Computed values

[MVS] GaS in R3m: theoretical smallest direct gap = 2.989 eV [expt.: GaS (P63/mmc): smallest direct gap = 3.05 eV]
[AM05] CGe2Si5 in I-42m (remark: doubtful: the gap is so narrow that the bands may be crossed or inverted): theoretical smallest direct gap = 0.196 eV
[r2SCANh] LiS in P-1, at the lattice parameters of LiSe: theoretical smallest direct gap = 3.083 eV
[HSE06+D3(BJ)] GaB3N2As2 in Imm2: theoretical smallest direct gap = 1.964 eV
[HSE06] GaAsS4 in I-4, at the lattice parameters of AlAsS4: theoretical smallest direct gap = 3.299 eV
[TASK] ordered AlP0.5Sb0.5 in R3m, pressurized to 3 GPa: theoretical smallest direct gap = 1.741 eV
[r2SCAN] HfNF in R-3m: theoretical smallest direct gap = 2.852 eV
[LDA] Ba4SiGeO8 in Pmn21, pressurized to 16 GPa: theoretical smallest direct gap = 5.104 eV
[DD-PBE0] CsRb3TeHI in Imm2, under +1.5% shear between [100] and [010]: theoretical smallest direct gap = 3.901 eV
[HSE06+D3(BJ)] SbTeS2 in P1, at the lattice parameters of AsTeS2: theoretical smallest direct gap = 1.040 eV
[GLLB-SC] LiO in P-6m2: theoretical smallest direct gap = 4.119 eV [expt.: LiO (P63/mmc): optical gap = 3.0 eV (powder, 295 K, UV/Vis diffuse reflectance)]
[HSE12+SOC] BaCaSe2 in P63/mmc: theoretical smallest direct gap = 3.589 eV
[CAM-B3LYP+SOC] Ag2HgSnSTe3 in Cm, at 2 GPa: theoretical smallest direct gap = 2.608 eV
[HSE06] B4PAs2Sb in R3m, +1% biaxial strain in the (11-20) plane: theoretical smallest direct gap = 2.378 eV, energy relative to the unstrained cell = 3.117 meV/atom, mean in-plane stress, positive in tension = 3.478 GPa
[CAM-B3LYP] Na2Li2SnO4 in C2/m: theoretical smallest direct gap = 6.874 eV
[HSE06] RbK3Na2P2 in P3m1, at the lattice parameters of RbK3Na2As2: theoretical smallest direct gap = 0.763 eV
[HSE06+D3(BJ)] Hf3S3SeTe2 in P31m: theoretical smallest direct gap = 1.591 eV
[DD-PBE0] CdHgZn2Se4 in P3m1, under +4.5% shear between [11-20] and [1-100]: theoretical smallest direct gap = 0.863 eV
[HLE17] As4S7 in P-1: theoretical smallest direct gap = 0.622 eV
[HISS] Hf2PtS3Se3 in P3m1: theoretical smallest direct gap = 2.291 eV
[DD-RSH-CAM] RhAl3S6 in R-3, uniaxial [0001] strain of +1.6%, laterally clamped: theoretical smallest direct gap = 2.291 eV
[r2SCAN+rVV10] CsLaPbF6 in P3: theoretical smallest direct gap = 5.772 eV
[DD-RSH-CAM+SOC] Ba2Cu3AgO4 in C2/m, +1% [010] uniaxial strain: theoretical smallest direct gap = 3.610 eV
[HSE06+D3] I3F in Cmc21: theoretical smallest direct gap = 2.389 eV